With LDA, we obtain for NbVMo2 (space group Imm2) a computed energy gap of 0.0 eV.
Calculations on Ti3Pd5 (space group P4/mmm) (+3% biaxial strain parallel to (001)) with MEAM (force field) yield a lowest q = 0 optical phonon frequency ν_opt (minus sign if imaginary) of 76.48 cm^-1.
With PBEsol, we obtain for Lu3LiAl2 (space group P4/mmm) an enthalpy of formation of -0.2 eV per atom.
With r2SCAN+rVV10, we obtain for Y2AlInO6 (space group P21/c) (remark: doubtful) a hole eff. mass (directional harmonic avg.) of 2.485 m_0.
Calculations on ordered GaP0.25As0.75 (space group Pmm2) with HSE06 yield a computed energy gap of 1.6 eV. In experiments on GaP0.25As0.75 (alloy, F-43m), the band gap is 1.72 eV (film, photoluminescence).
With PET-OMat-S (machine-learned potential), we obtain for VCr7 (space group I4/mmm) (remark: without LO-TO splitting) a top zone-centre optical mode of 338 cm^-1.
Calculations on B3P2Sb (space group P3m1) with PET-OMAD-S (machine-learned potential) yield an elastic stiffness coefficient c44 of 89.32 GPa, a Voigt-Reuss-Hill Poisson ratio ν_VRH of 0.200, a calculated Vickers hardness (empirical relation) of 15.54 GPa, a longitudinal wave speed c_L in a polycrystal of 7.883 km s⁻¹, an aggregate shear-wave velocity V_S of 4.826 km s⁻¹ and a θ_D from elastic constants of 665.6 K.
Calculations on Ba2Sr2P2O (space group I4/mmm) (+1% biaxial strain parallel to (001)) with r2SCAN yield a computed energy gap of 1.0 eV.
With r2SCAN, we obtain for Si11C (space group P3m1) (remark: without LO-TO splitting) a top zone-centre optical mode of 717 cm^-1.
With LDA, we obtain for KH4WNS4 (space group I-4) a volume per atom of 18 Å3/atom.
Calculations on NiZrO3 (space group R-3) (+1% biaxial strain parallel to (10-10)) with MACE-MPA-0 (machine-learned potential) yield a volume per atom of 12 Å3/atom.
Calculations on Y2Zr3Zn2 (space group R3m) with PET-MAD-S 1.6 (machine-learned potential) yield an enthalpy of formation of -0.2 eV per atom.
With PBEsol, we obtain for LaBiO4 (space group I41/a) (on the lattice of LaSbO4) a lowest q = 0 optical phonon frequency ν_opt (minus sign if imaginary) of 22.69 cm^-1.
Calculations on orthorhombic silicon(IV) sulfide (space group Ibam) (-1% [100] uniaxial strain) with HSE06+D3 yield a volume per atom of 26 Å3/atom. Experiment gives unstrained SiS2 (Ibam) a volume of 24.65 Å³/atom (diffraction).
Calculations on SrCuLaSe3 (space group P21/m) with HSE06 yield a computed minimum vertical band gap of 1.522 eV.
With SevenNet-0 (machine-learned potential), we obtain for Cu8Ge (space group I4/mmm) an enthalpy of formation of 0.0 eV per atom.